We ran hybrid DFT (HSE06) on a neutral Si vacancy (site 1 of 5) in Si₃C (R3, no. 146) (48-atom supercell) (remark: doubtful: a label or description may not fit the structure that was computed) and found that its calculated largest spacing between adjacent energy levels near the Fermi level is 0.761 eV and its calculated highest occupied to lowest unoccupied eigenvalue gap is 0.000 eV. We ran DFT (r2SCAN) on P at the O position in La₂C₂N₄O (C2/c, no. 15) (1 out of 6) (remark: doubtful) and found that its calculated largest spacing between adjacent energy levels near the Fermi level is 1.505 eV. When a neutral Bi vacancy in YCd₂BiO₆ (R3, no. 146) (40-atom supercell) is calculated with M05-2X, the calculated largest spacing between adjacent energy levels near the Fermi level is 4.444 eV, the calculated highest occupied to lowest unoccupied eigenvalue gap is 4.444 eV, the total magnetization of the cell is 5 μB and the maximum local spin moment is 0.734 μB. When a neutral In vacancy (site 5 of 7) in In₇AlPAs₇ (Pmm2, no. 25) (32-atom supercell) is calculated with hybrid DFT (HSE06), the calculated largest spacing between adjacent energy levels near the Fermi level is 0.383 eV and the calculated highest occupied to lowest unoccupied eigenvalue gap is 0.000 eV. When a neutral O vacancy in Ba₂ScRuO₆ (Fm3̄m, no. 225) (30-atom supercell) is calculated with r²SCANh (remark: not the ground state), the calculated largest spacing between adjacent energy levels near the Fermi level is 0.747 eV, the calculated highest occupied to lowest unoccupied eigenvalue gap is 0.000 eV, the total magnetization of the cell is 9 μB and the maximum local spin moment is 2.041 μB. When a neutral Co vacancy in MgCoCrS₄ (Imma, no. 74) (28-atom supercell) is calculated with MN15 (remark: doubtful), the calculated largest spacing between adjacent energy levels near the Fermi level is 0.578 eV and the calculated highest occupied to lowest unoccupied eigenvalue gap is 0.578 eV. When Al at the Zn position (site 2 of 2) in BeZnTe₂ (Cm, no. 8) (1 out of 8) is calculated with DFT (r2SCAN), the calculated largest spacing between adjacent energy levels near the Fermi level is 1.978 eV and the calculated highest occupied to lowest unoccupied eigenvalue gap is 0.000 eV. When Bi at the Ca position in beta-Ca₃N₂ (1 out of 18) is calculated with DD-RSH-CAM, the calculated largest spacing between adjacent energy levels near the Fermi level is 1.161 eV, the calculated highest occupied to lowest unoccupied eigenvalue gap is 1.161 eV, the total magnetization of the cell is 1 μB and the maximum local spin moment is 0.189 μB. In the lab, undoped Ca3N2 (α, anti-bixbyite, Ia-3) shows a band gap of 1.55 eV. When Ga at the Sn position in MgSnN₂ (I4̄2d, no. 122) (1 out of 8) is calculated with DFT (r2SCAN), the calculated largest spacing between adjacent energy levels near the Fermi level is 1.551 eV and the calculated highest occupied to lowest unoccupied eigenvalue gap is 0.000 eV. When undoped MgSnN2 (alloy, Fm-3m) is measured, the band gap is 2.3 eV. When a neutral P-on-Be antisite in NaBeP (P63/mmc) (54-atom cell) is calculated with hybrid DFT (HSE06), the calculated largest spacing between adjacent energy levels near the Fermi level is 1.503 eV and the calculated highest occupied to lowest unoccupied eigenvalue gap is 0.000 eV. When Cl at the Sb position in zinc-blende GaSb (1 out of 16) is calculated with hybrid DFT (HSE06), the calculated largest spacing between adjacent energy levels near the Fermi level is 0.319 eV and the calculated highest occupied to lowest unoccupied eigenvalue gap is 0.000 eV. Experiment gives undoped GaSb (cubic, F-43m) a band gap of 0.7 eV (300 K). We ran DSH on Ge at the In position in Cu₂InAlTe₄ (I4̄, no. 82) (1 out of 5) (remark: doubtful) and found that its calculated largest spacing between adjacent energy levels near the Fermi level is 0.578 eV and its total magnetization of the cell is 1 μB. We ran HISS on a neutral Fe vacancy in Ba₂FeNbO₆ (Fm3̄m, no. 225) (40-atom supercell) (remark: not the ground state; doubtful: the moment doesn't fit the electron count, so bands are partly filled on this k-mesh) and found that its calculated largest spacing between adjacent energy levels near the Fermi level is 2.350 eV, its calculated highest occupied to lowest unoccupied eigenvalue gap is 0.000 eV, its total magnetization of the cell is 17 μB and its maximum local spin moment is 4.207 μB. We ran DSH on Sn at the Cr position in elpasolite K₂NaCrF₆ (1 out of 4) and found that its calculated largest spacing between adjacent energy levels near the Fermi level is 5.861 eV, its calculated highest occupied to lowest unoccupied eigenvalue gap is 4.054 eV, its total magnetization of the cell is 10 μB and its maximum local spin moment is 2.644 μB. We ran r²SCAN+D3(BJ)-ATM on Ca substituting for Zr in La2Zr2O7 (Fd-3m) (1 in 8) and found that its calculated largest spacing between adjacent energy levels near the Fermi level is 4.202 eV and its calculated highest occupied to lowest unoccupied eigenvalue gap is 0.000 eV. When S at the O position (next to 1 Ti) in Ba₃ZrTi₂O₉ (Amm2, no. 38) (1 out of 18) is calculated with DFT (PBEsol), the calculated largest spacing between adjacent energy levels near the Fermi level is 1.819 eV and the calculated highest occupied to lowest unoccupied eigenvalue gap is 1.819 eV.